Simulation summary

crystal & space group & system & method & remark & calculated band gap E$_g$ [eV] & measured \\
\hline
Ga2Sn2S5 & Pna21 & on the r2SCAN structure & DD-RSH-CAM with spin-orbit coupling & - & 2.46 & Ga2Sn2S5 (orthorhombic): band gap = 2.02 eV \\
neodymium iron oxide NdFeO$_3$ & Pnma, no. 62 & - & r2SCAN+U & 4f levels left out & 2.69 & optical gap = 2.06 eV (orthorhombic) \\
ZnSb2O6 & P42/mnm & on the r2SCAN structure & HISS & - & 3.81 & optical gap = 3.38 eV (the weak onset of a forbidden direct transition, at an unstated temperature, from a Tauc plot, on a single crystal) \\
rock-salt UO & - & on the r2SCAN+U structure & HISS & - & 0.00 & - \\